TaB (space group Cmcm), +0.5% biaxial strain in the (001) plane by CHGNet 0.3.0 (machine-learned potential) -> cell volume per atom 11 Å³ per atom [measured: unstrained TaB (Cmcm): volume 11.21 Å³/atom (diffraction)]
HfZr2TiTe8 (space group No. 10) by HSE06+D3(BJ) -> cell volume per atom 27 Å³ per atom